WC-type TaN, biaxially strained by +1% in the (0001) plane by DFT (r2SCAN) → lowest optical phonon at the zone centre (negative if imaginary) 517.8 cm⁻¹
TaSe2 [P63/mmc] by r²SCAN+rVV10 → lowest optical phonon at the zone centre (negative if imaginary) 17.42 cm⁻¹
TaAlN [P4/nmm] by DFT-PBE → lowest optical phonon at the zone centre (negative if imaginary) 85.73 cm⁻¹
gamma-MgH2 [Pbcn], initial space group Pca2_1 by DFT-PBEsol → lowest optical phonon at the zone centre (negative if imaginary) 176.9 cm⁻¹, mean electronic relative permittivity 4.296, long-wavelength refractive index (mean over directions) 2.073; vs expt.: MgH2 (alpha, rutile type, P42/mnm): refractive index = 1.95 (at 589.3 nm, in the basal plane, optical measurement)
Sn2ZrHfO6 [Pmm2] by MACE-MPA-0 (machine-learned potential) → lowest optical phonon at the zone centre (negative if imaginary) -93.15 cm⁻¹
Ba3SnHf2O9 [P4/mmm] by DFT (r2SCAN) → lowest optical phonon at the zone centre (negative if imaginary) 73.87 cm⁻¹
SrSi2 [P-3m1] by PET-OMAD-S (machine-learned potential) → lowest optical phonon at the zone centre (negative if imaginary) 158.1 cm⁻¹
V4InC3 [P63/mmc] by PET-OMAD-S (machine-learned potential) → lowest optical phonon at the zone centre (negative if imaginary) 57.36 cm⁻¹
O3-NaCoO2 [R-3m], at 15 GPa by DFT-PBE → lowest optical phonon at the zone centre (negative if imaginary) 238.7 cm⁻¹
Na3Ag3O2I2 [P-4m2] by MACE-MPA-0 (machine-learned potential) → lowest optical phonon at the zone centre (negative if imaginary) 51.07 cm⁻¹
Zr4NbN5 [R-3m] by PET-OMAD-S (machine-learned potential) → lowest optical phonon at the zone centre (negative if imaginary) 108.2 cm⁻¹
SnSi4C3Ge2 [R3m] by GFN1-xTB (tight binding) → lowest optical phonon at the zone centre (negative if imaginary) 43.44 cm⁻¹